Simulation summary

Crystal  Symmetry  Case  Functional  Remark  Result  experiment
Co₃RuSi₈  C2/m  -  GGA-PBE  -  energy of formation -0.33 eV/atom  -
FeSrNS₂  P4/mmm  -  GGA-PBE  -  net moment 0.31 μB/atom  -
Ta2WC3  C2/m  +1.2% uniaxial strain along [010]  GGA-PBEsol  -  volume 10.8 Å³/atom  -
GeSi₇C₈  P3m1  -  HSE06@PBE  -  calculated band gap 2.78 eV  -
TaAs  I41md  -  GGA-PBEsol  -  elastic constant C44 91.38 GPa  -
HfSnS2Se2  P3m1  -  SevenNet-l3i5+D3(BJ) (machine-learned potential)  -  volume 23.6 Å³/atom  -
PdAs₆H₁₂O₄  C2/m  -  HSEsol  -  calculated band gap 1.76 eV  -
ZrHfN₂  P-6m2  -1.5% biaxial strain in the (11-20) plane  GGA-PBE  -  lattice constant a 3.143 Å; lattice constant c 5.387 Å; density 10.61 g/cm³; mean distance to the nearest neighbour 2.242 Å; shortest distance from Zr to its first shell of neighbours 2.262 Å; longest distance from Zr to its first shell of neighbours 2.290 Å  -
SrCs₃  Pm-3m  on the lattice of Rb3Sr  r²SCAN  -  density of states within about 0.2 eV of the Fermi level 1.266 states/eV per atom; mean Fermi velocity 3.083 10⁵ m/s; shear modulus (Hill average) 1.74 GPa; Young's modulus (Hill average) 4.64 GPa; elastic constant C11 5.43 GPa; elastic constant C12 4.27 GPa  -
NiPtCoRu  Pmm2  -  GGA-PBE  -  calculated band gap 0.00 eV  -
WTaSe3Te  P3m1  -0.8% uniaxial strain along [11-20]  PBE+D3(BJ)  -  lattice constant a 3.394 Å; lattice constant c 13.00 Å; density 9.391 g/cm³; mean distance to the nearest neighbour 2.593 Å; shortest distance from Se to its first shell of neighbours 2.552 Å; longest distance from Se to its first shell of neighbours 2.573 Å  -
Cu₄MgO₅  R3m  -  MACE-MPA-0 (machine-learned potential)  -  bulk modulus 128 GPa  -
TiGe  P63/mmc  -  r²SCAN  -  density of states within about 0.2 eV of the Fermi level 0.273 states/eV per atom  -
MoW₇  P-4m2  +2% uniaxial strain along [110], other dimensions held  GGA-PBEsol  -  energy relative to the unstrained cell 9.275 meV/atom; uniaxial stress, positive in tension 9.191 GPa  -
MoHfSe₅  I4mm  -  GGA-PBE  without LO-TO splitting  top optical phonon 301 cm-1  -
FeSeS  Pmn2₁  +2.4% biaxial strain in the (100) plane, other dimensions held  GW (G0W0 from PBEsol)  -  calculated smallest direct gap 0.888 eV  -
cubic HfO₂  -  -  PET-MAD-S 1.6 (machine-learned potential)  -  volume 10.8 Å³/atom  volume = 11.15 Å³/atom (diffraction)
MgZn5O6  Cm  +2.4% uniaxial strain along [001]  GGA-PBE  -  volume 12.4 Å³/atom  -
Mg3Y2Sb4  P-43m  -  r²SCAN  -  volume 35.4 Å³/atom  -
AgNi  R-3m  -  EAM (force field)  without LO-TO splitting  top optical phonon 225 cm-1  -
TiS₂  P-3m1  +3% biaxial strain in the (0001) plane, other dimensions held  PBE+D3(BJ)  -  energy relative to the unstrained cell 15.63 meV/atom; mean in-plane stress, positive in tension 4.746 GPa  -
antifluorite K₂O  Fm-3m  -  DFT-LDA  -  volume 19.6 Å³/atom  volume = 22.22 Å³/atom (diffraction)
Fe₂OSe  R-3m  -  revPBE  not the ground state  density of states within about 0.2 eV of the Fermi level 0.789 states/eV per atom; mean Fermi velocity 2.069 10⁵ m/s; spin polarisation near the Fermi level -49.57 %; largest spin moment on one atom 3.376 μB  -
gamma-TiH  P4₂/mmc  -  revTPSS  -  density of states within about 0.2 eV of the Fermi level 0.560 states/eV per atom; mean Fermi velocity 2.583 10⁵ m/s  -